First-principles data

| crystal | symmetry | case | method | remark | result | observed |
|---|---|---|---|---|---|---|
| rock-salt TaC | Fm-3m | - | GGA-PBEsol | - | bulk modulus 346 GPa | bulk modulus 344 GPa (room-temperature experiment of Brown et al. 1966) |
| Zn3Al2Te6 | P1 | - | r²SCAN+rVV10 | - | theoretical density 5.18 g/cm3; formation energy ΔE<sub>cp</sub> relative to the most competing phases 20 meV atom⁻¹; crystal binding energy relative to isolated atoms 3.01 eV per atom | - |
| zirconium manganese phosphide (ZrMnP) | Pnma | - | r²SCAN | the magnetic order is undecided | largest atomic magnetic moment 2.49 μ_B; μ<sub>0M</sub> 0.55 T; magnitude of the spin polarization at the Fermi level 29 %; lowest energy among non-FM spin configurations, referenced to FM 3 meV per magnetic atom | saturation moment per atom 0.6333 μB (orthorhombic TiNiSi-type, single crystal, 50 K, magnetometry) |
| ReSi<sub>17</sub>N<sub>24</sub> | Pm | - | r²SCAN | - | volume 10.6 Å^3/atom | - |
| nickel vanadium oxide (Ni<sub>2</sub>V<sub>4</sub>O<sub>9</sub>) | Cc | - | r²SCAN | - | theoretical density 5.31 g/cm3; formation energy ΔE<sub>cp</sub> relative to the most competing phases 27 meV atom⁻¹; crystal binding energy relative to isolated atoms 5.83 eV per atom | - |
| VSi31O64 | C2 | - | r²SCAN | - | formation energy per atom -2.99 eV per atom | - |
| scandium zirconium nitride (ScZrN) | P-6m2 | interstitial H (H<sub>i</sub>) | r²SCAN | - | H binding energy (one added atom) 0.99 eV; ΔV on adding one H atom 4.2 Å³; Δμ<sub>tot</sub> of the cell upon incorporation of a single H atom 0.77 μ_B | - |
| Sr<sub>2</sub>Ag<sub>2</sub>NiO<sub>2</sub>Se<sub>2</sub>(105) slab | I4/mmm | - | r²SCAN+rVV10 | a learned potential puts a cut that couldn't be used 0.06 J/m² lower | semilocal EA 3.73 eV; ionization potential (semilocal DFT) 4.36 eV | - |
| CaCu5-type GdCu<sub>5</sub>(10-10) slab | - | slab: large | RPBE | - | RPBE E<sub>ad</sub>(H<sub>2</sub>O) -0.63 eV; RPBE E<sub>ad</sub>(NH<sub>3</sub>) -0.67 eV; RPBE adsorption energy difference (H<sub>2</sub>O minus NH<sub>3</sub>) 0.04 eV | - |
| Lu3SbO7 | Cmcm | - | HSE06 with spin-orbit coupling where it matters, at 300 K | - | electron density-of-states effective mass (HSE06) 0.44 m0 | - |
| Ba3Lu2O6 | I4/mmm | - | r²SCAN+rVV10 | - | shear modulus G 43 GPa; Young's modulus E 114 GPa | - |
| intermetallic WFe<sub>3</sub>Al<sub>2</sub> | Cmmm | - | r²SCAN | - | bulk modulus 176 GPa | - |
| MgSiSb<sub>2</sub> | I-42d | - | HSE | - | calculated min. direct gap 1.45 eV; calculated electronic band gap E<sub>g</sub> with SOC included 1.30 eV | - |
| MgAl2Po4 | P-3m1 | - | r²SCAN+rVV10 | - | volume 33.8 Å^3/atom | - |
| technetium gallium germanide (TcGaGe) | I4/mmm | - | r²SCAN | - | theoretical density 8.33 g/cm3; formation energy ΔE<sub>cp</sub> relative to the most competing phases 161 meV atom⁻¹; crystal binding energy relative to isolated atoms 4.42 eV per atom; electronic density of states at the Fermi level N(E<sub>F</sub>) 0.48 per eV per atom | - |
| Ba<sub>2</sub>Lu(BO<sub>3</sub>)<sub>2</sub>Cl | P2<sub>1</sub>/m | - | r²SCAN+rVV10 | - | bulk modulus 82 GPa | - |
| zirconium nickel silicide (ZrNiSi) | Pnma | (210) surface, no spin | r²SCAN | - | surface energy per unit area 2.10 J/m² | - |
| TiNb3O6 | R-3 | - | r²SCAN+U | - | volume 13.1 Å^3/atom | - |
| 8H-SiC | - | - | r²SCAN+rVV10 | - | shear modulus G 203 GPa; Young's modulus E 470 GPa | SiC (phase not stated): shear modulus 170 GPa (polycrystal, 298 K), Young's modulus 470 GPa (platelets) |
| intermetallic Y<sub>6</sub>Ir<sub>5</sub>(013) slab | Immm | - | r²SCAN | - | surface energy per unit area 1.38 J/m² | - |
| Heusler Co<sub>2</sub>ZnGe | - | elements: Co and Zn | r²SCAN | - | lowest Co–Zn antisite pair formation energy 1.36 eV | - |
| BaLa2O4 | Pnma | (001) surface | r²SCAN | - | r2SCAN E<sub>ads</sub>(H<sub>2</sub>, molecular) -0.10 eV | - |
| yttrium zirconium nitride (Y<sub>3</sub>Zr<sub>2</sub>N<sub>4</sub>) | P-3m1 | (0001) surface | r²SCAN | - | surface energy per unit area 1.10 J/m² | - |
| barium calcium ruthenium oxide (BaCa<sub>2</sub>RuO<sub>5</sub>) | Immm | (011) surface | r²SCAN | - | VBM depth below vacuum 1.75 eV | - |
| intermetallic Ru<sub>63</sub>Zn | Fmm2 | - | r²SCAN | - | bulk modulus 334 GPa | - |
| Zn2Ge3O8 | P4332 | neutral O vacancy, O-rich | r²SCAN | - | formation enthalpy 4.27 eV | - |
| intermetallic Sc<sub>2</sub>Au(010) slab | Pnma | - | r²SCAN | - | surface energy per unit area 1.51 J/m² | - |
| bismuth oxide (Bi<sub>4</sub>O<sub>7</sub>) | P-1 | - | a fit to the RPA's screening (on r²SCAN's bands) | - | inverse screening length 1.30 Å⁻¹ | - |
| ZrPdGa2 | Cmcm | interstitial H | r²SCAN | in a cell of 16 atoms | H binding energy (one added atom) -0.45 eV; ΔV on adding one H atom 3.8 Å³ | - |
| skutterudite IrSb<sub>3</sub> | - | - | r²SCAN+rVV10 | - | theoretical density 9.23 g/cm3; formation energy ΔE<sub>cp</sub> relative to the most competing phases -64 meV atom⁻¹; crystal binding energy relative to isolated atoms 4.38 eV per atom | density 9.35 g/cm³ (skutterudite) |
| lanthanum cobalt germanide (LaCo<sub>2</sub>Ge<sub>2</sub>) | I4/mmm | (001) surface | BEEF-vdW, on RPBE's structures | - | energy of adsorption E<sub>ad</sub> of hydrogen at the BEEF-vdW level 0.13 eV | - |
| Cd2Zn2Te3Se | C2 | - | evGW0 | - | calculated electronic band gap 2.10 eV | - |